First-principles data

WC gives Ni2Pt2GeSi3 (Pm, No. 6) (-0.75% strain applied along the [100] axis) a computed VBM–CBM gap of 0.00 eV.

LDA predicts that Al2NiTa (I4/mmm, No. 139) (at 4.5 GPa) has a computed VBM–CBM gap of 0.00 eV.

LDA gives PdMn3 (Pmm2, No. 25) a computed VBM–CBM gap of 0.00 eV.

GGA-PBEsol gives cubic TaKO3 a computed VBM–CBM gap of 2.13 eV. Experimentally, it has a band gap of 3.6 eV (perovskite).

HSE06 predicts that a free-standing 2D crystal of As (in-plane uniaxial ε = +1%, ⊥ shortest lattice translation) has a computed VBM–CBM gap of 0.77 eV.

r²SCAN predicts that PdAu3 (Pm-3m, No. 221) (fixed Au3Cu cell) has a computed VBM–CBM gap of 0.00 eV.

r²SCAN gives AlInScN3 (P3m1, No. 156) a computed VBM–CBM gap of 1.43 eV.

LDA gives TlCl (Fm-3m, No. 225) a computed VBM–CBM gap of 1.76 eV. As measured, TlCl (Pm-3m) has a band gap of 3.2 eV (single crystal, luminescence excitation spectra).

HSE06@PBE predicts that Al2GaN2Sb (P2_1, No. 4) has a computed VBM–CBM gap of 1.17 eV.

WC gives BiNb (I4_1md, No. 109) (ε_biax = -0.8% in the (001) plane) a computed VBM–CBM gap of 0.00 eV.

HSE06@PBE predicts that ZrPbO3 (Amm2, No. 38) (ε_biax = -2% in the (001) plane) has a computed VBM–CBM gap of 3.73 eV.

r²SCAN predicts that a free-standing 2D crystal of WTe2 has a computed VBM–CBM gap of 1.13 eV.

HSE06@PBE gives paraelectric NbLiO3 a computed VBM–CBM gap of 4.46 eV. Experimentally, NbLiO3 (R3c) has an optical gap of 3.8 eV (optical absorption).

GGA-PBE predicts that Ca2NH (P-3m1, No. 164) (shear strain of +3% between the [11-20] and [1-100] directions) has a computed VBM–CBM gap of 1.58 eV.

PBE0@PBE gives h-BN (P6_3/mmc, No. 194) (+2.4% (0001) biaxial strain, out-of-plane dimension fixed) a computed VBM–CBM gap of 5.30 eV. In the lab, unstrained BN (hexagonal, P63/mmc) shows a band gap of 5.96 eV (indirect).

GGA-PBEsol predicts that Cd4SSe2Te (Pm, No. 6) has a computed VBM–CBM gap of 0.35 eV.

revPBE predicts that Pb2ZrGeO6 (Amm2) (-3.6% biaxial strain in the (100) plane, other dimensions held) has a computed VBM–CBM gap of 1.96 eV.

GW (G0W0@PBE) predicts that Ga2AlN3 (P3m1) has a computed VBM–CBM gap of 3.38 eV. In experiments on Ga2AlN3 (alloy, P63mc), the band gap is 4.09 eV (film, photoluminescence peak).

HSE06 predicts that WMoSe3Te (P3m1) has a computed VBM–CBM gap of 1.25 eV.

HSE06@PBE predicts that CdLu2S4 (Fd-3m, No. 227) has a computed VBM–CBM gap of 2.17 eV. As measured, it has a band gap of 2.5 eV (powder, 300 K, optical).

r²SCAN gives O3-CrKS2 (ε_biax = -2.4% in the (0001) plane) a computed VBM–CBM gap of 1.80 eV.

PBE+D3(BJ) gives ordered Ga0.625Al0.375Se (P3m1, No. 156) (ε_biax = -1% in the (0001) plane) a computed VBM–CBM gap of 1.09 eV.

HSE03 predicts that InGa3AlP5 (R3m) (+2.25% biaxial strain in the (0001) plane) has a computed VBM–CBM gap of 1.65 eV.

GGA-PBE predicts that Fe3Mn (Pmm2, No. 25) (ε_biax = -1.6% in the (010) plane) has a computed VBM–CBM gap of 0.00 eV.